Crystal & Space group & Case & Method & Remark & Result & experimental value \\
\hline
H2ZnSO5 & P-1 & -3.6% biaxial (100) strain at constant perpendicular cell length & PBEsol+D3(BJ) & - & ΔE vs. the undeformed cell 16.95 meV atom⁻¹; average in-plane stress (tensile positive) -8.933 GPa & - \\
CdI2-type MgCl2 & - & - & PBE+D3(BJ) & - & arithmetic mean of the Voigt and Reuss shear moduli 12.86 GPa; aggregate Young's modulus Y (VRH) 32.20 GPa; total-energy difference E − E_R-3m -0.07 meV atom⁻¹; isotropic Poisson ratio (VRH) 0.252 & - \\
WMoS4 & P-6m2 & -1% biaxial strain in the (0001) plane & GW (G0W0 from PBE) & - & calculated band gap 1.29 eV & unstrained WMoS4 (alloy, P63/mmc): band gap 1.4 eV (photoluminescence at ambient conditions) \\
PtPdNi2 & P4mm & - & WC & - & magnetization M 0.49 μB per atom & - \\
Cd4Se3S & Pm-3m & - & DFT-LDA & doubtful & D(E) averaged from about 0.2 eV below to about 0.2 eV above EF 0.197 states/eV per atom & - \\
ilmenite-type MnGeO3 & - & at 10 GPa & GGA-PBEsol & - & highest spin moment of any atom 4.346 μB & MnGeO3 (R-3) at ambient pressure: ordered moment 4.6 μB (for Mn, 4.2 K, time-of-flight neutron powder diffraction) \\
SiC3 & Pmm2 & at 8 GPa & PBE+D3(BJ) & - & lattice constant a 2.813 angstrom; c lattice constant 5.033 angstrom; mass per unit volume 2.646 g/cc; mean nearest-neighbour distance 1.553 angstrom; minimum distance from C to its nearest neighbors 1.329 angstrom; maximum first-shell bond length around carbon 1.629 angstrom & - \\
MgZn3O4 & Pm & at 8 GPa & GGA-PBE & - & calculated band gap 1.37 eV & Mg0.25Zn0.75O (alloy, wurtzite, P63mc): band gap 3.8 eV (film, 300 K, optical absorption) \\
Mg3PSb & P3m1 & at 2 GPa & GGA-PBEsol & - & atomic volume 21.7 Å³/atom & - \\
WCrO4 & Cmmm & - & GGA-PBE & doubtful & D(E) averaged from about 0.4 eV below to about 0.4 eV above EF 0.193 states/eV per atom & - \\
Ni2CuSn & P-6m2 & - & r²SCAN & - & D(E) averaged from about 0.2 eV below to about 0.2 eV above EF 0.519 states/eV per atom & - \\
SrCaO2 & P-6m2 & - & GGA-PBEsol & - & calculated direct band gap 3.291 eV & - \\
HfZr2SiO8 & P-4m2 & - & GGA-PBE & without LO-TO splitting & highest Γ-point phonon frequency 711 cm⁻¹ & - \\
RbBaMnO3 & Cmce & - & PBE+U & - & lattice constant a 6.019 angstrom; b-axis lattice constant 11.67 angstrom; c lattice constant 13.13 angstrom & - \\
In3Al2As2Sb3 & Imm2 & - & DFT-LDA & doubtful: the gap is so narrow that the bands may be crossed or inverted & calculated band gap 0.14 eV & - \\
TaVCN & P3m1 & - & DFT-LDA & - & D(E) averaged from about 0.2 eV below to about 0.2 eV above EF 0.634 states/eV per atom; mean Fermi velocity ⟨vF⟩ 2.975 10⁵ m/s & - \\
Ag2Cu2OS & Cmm2 & uniaxial strain ∥ [100]: -3%, transverse dimensions constant & SevenNet-l3i5 (machine-learned potential) & doubtful: it relaxed to a cell whose proportions differ from the given one's by over 8% & ΔE vs. the undeformed cell 2.870 meV atom⁻¹; uniaxial normal stress (compression negative) -1.758 GPa & - \\
LaLuO3 & P3m1 & -2% biaxial strain parallel to (0001) & GGA-PBEsol & - & ΔE vs. the undeformed cell 10.44 meV atom⁻¹; average in-plane stress (tensile positive) -5.862 GPa & - \\
ZnSiO3 & Ibam & +1% uniaxial strain along [010] & HSE06@PBE & - & calculated band gap 5.41 eV & - \\
PdAuSn8 & C222 & - & vdW-DF-cx & - & D(E) averaged from about 0.2 eV below to about 0.2 eV above EF 0.382 states/eV per atom & - \\
LiSbS2 & R-3m & - & PBE+D3 & - & heat of formation -0.75 eV per atom & - \\
MoP & P-6m2 & - & MACE-MPA-0 (machine-learned potential) & - & arithmetic mean of the Voigt and Reuss shear moduli 145.2 GPa; aggregate Young's modulus Y (VRH) 363.4 GPa; c11 410.4 GPa; c12 138.9 GPa; c13 155.1 GPa; c33 480.1 GPa & - \\
ZrTi3O8 & I-42m & - & GGA-PBE & - & atomic volume 10.5 Å³/atom & - \\
GaAlN2 & P3m1 & - & WC & - & calculated band gap 2.45 eV & - \\